HfIrO6Sr2 (C2/m) (at 10 GPa) was studied in PBEsol, where its volume equals 12 Å³/atom. orthorhombic S2Si (-1% uniaxial strain along [001]) was studied in HSE06+D3, where its volume equals 26 Å³/atom. Experimentally, unstrained S2Si (Ibam) has a volume of 24.96 Å³/atom (diffraction). Cu2LiP2Sm (P-3m1) was studied in PBEsol, where its volume equals 15 Å³/atom. OSn (Pmn2_1) (-1% biaxial strain in the (100) plane) was studied in HSE06+D3(BJ), where its volume equals 18 Å³/atom. Experimentally, unstrained OSn (P4/nmm) has a volume of 18.13 Å³/atom (296 K, diffraction). TaPtSi (Pnma) was studied in r2SCAN+D3(BJ)-ATM+SOC, where its volume equals 15 Å³/atom. CsN2Nb (Fd-3m) was studied in HSE06, where its volume equals 22 Å³/atom. Within PET-MAD-S 1.6+D3(BJ) (machine-learned potential), Cd6S5Te (R3) (at 3 GPa) is found to have a volume of 25 Å³/atom. Within rVV10, Se6TaTiZr (P3m1) (-1.5% biaxial strain in the (0001) plane) is found to have a volume of 23 Å³/atom. CaNi4In2Sn (R-3m) was studied in PBEsol, where its volume equals 17 Å³/atom. In2S6Ta3 (R32) was studied in PBEsol, where its volume equals 21 Å³/atom. Within PET-OMat-S (machine-learned potential), ZrAl3-type InPd3 (I4/mmm) (+0.5% uniaxial strain along [001]) is found to have a volume of 16 Å³/atom. Within rigid-ion Morse (force field), Al2SiO5 (Pnnm) (at 8 GPa) is found to have a volume of 10 Å³/atom. As measured, Al2SiO5 (Pnnm) at ambient pressure has a volume of 10.71 Å³/atom (295 K, diffraction). Bi2GeLa6 (Amm2) was studied in r2SCAN, where its volume equals 33 Å³/atom. Within BLYP, NiAs-type NbS (P63/mmc) (at 5 GPa) is found to have a volume of 16 Å³/atom. Experimentally, NbS (P63/mmc) at ambient pressure has a volume of 15.42 Å³/atom (diffraction). Within PBEsol, AsB6NP4 (P3m1) is found to have a volume of 11 Å³/atom. Within rev-vdW-DF2, HgSTeY (R-3m) is found to have a volume of 28 Å³/atom. Within PET-MAD-S 1.6+D3(BJ) (machine-learned potential), SO2 (Aea2) (at 0.5 GPa) is found to have a volume of 17 Å³/atom. Measurements on SO2 (Aea2) at ambient pressure find a volume of 18.45 Å³/atom (143 K, diffraction). Within PBEsol, Co3FeMnNi3 (Cccm) is found to have a volume of 11 Å³/atom. Within r2SCAN+rVV10, Cu2InY2 (P4/mbm) is found to have a volume of 21 Å³/atom. Within HSE06, NaO3U (Pm-3m) is found to have a volume of 15 Å³/atom. In experiments on NaO3U (Pnma), the volume is 14.11 Å³/atom (diffraction). AgAu15Sn4 (P4/mmm) was studied in HISS, where its volume equals 19 Å³/atom. Within PET-OMat-S (machine-learned potential), A15 Mo3Sn (Pm-3n) is found to have a volume of 17 Å³/atom. hexagonal close-packed La was studied in HSE06, where its volume equals 39 Å³/atom. Experiment gives La (Fm-3m) a volume of 37.13 Å³/atom (diffraction). Within LDA, Pb3S2Se4Zn3 (P-3m1) is found to have a volume of 22 Å³/atom. CuLi7 (Fmmm) was studied in PBEsol, where its volume equals 17 Å³/atom. Within MACE-MPA-0 (machine-learned potential), C2HfN2Ti3 (Pmmm) is found to have a volume of 10 Å³/atom. CrRuTe (Cmcm) (at 4 GPa) was studied in r2SCAN+D3(BJ), where its volume equals 18 Å³/atom. Al6Mg2N (Fm-3m) was studied in PET-MAD-S 1.6 (machine-learned potential), where its volume equals 16 Å³/atom. O3W (P6_322) was studied in PBEsol, where its volume equals 12 Å³/atom. In experiments on O3W (P21/c), the volume is 13.24 Å³/atom (diffraction). TiWCSi (R3m) (+1.2% biaxial strain in the (0001) plane) was studied in PBEsol, where its volume equals 13 Å³/atom. FeLiMgO3 (Imm2) was studied in PBEsol (remark: doubtful: it relaxed to a cell whose proportions differ from the given one's by over 8%), where its volume equals 9 Å³/atom. GeS4Sc5 (I4/m) was studied in SevenNet-l3i5 (machine-learned potential), where its volume equals 19 Å³/atom.